Simulation summary

| Compound | Space group | Method | Average volume per atom [Å³ per atom] | measured |
|---|---|---|---|---|
| monoclinic Hf₃Zr₂N₄ | C2/m | r²SCAN | 13 | - |
| rhombohedral CaY₃Al₈ | R3m | r²SCAN | 20 | - |
| rhombohedral KPaAs₂ | R3̄m | r2SCAN+rVV10 | 29 | - |
| orthorhombic Ca₂NiSi₃ | Fmmm | r²SCAN | 20 | - |
| cubic NaBa₂OsO₆ | Fm3̄m | r²SCAN | 14 | volume = 14.23 Å³/atom (diffraction) |
| rhombohedral In₂Hf₄N₃ | R3̄m | r²SCAN | 15 | - |
| orthorhombic Y₁₂NbCo₃₅B₂₄ | Cmmm | r²SCAN | 11 | - |
| trigonal Nb₃AlC₂ | P3̄m1 | LDA | 13 | - |
| cubic Ta₂Co₃Ir₃ | Im3̄m | r²SCAN | 14 | - |
| monoclinic Mn₄Al₅Si₃ | Cm | r²SCAN | 12 | - |
| BaThAlAs3 | Pnma | r2SCANh | 29 | - |
| RbHf3ZrN5 | R3m | r²SCAN | 13 | - |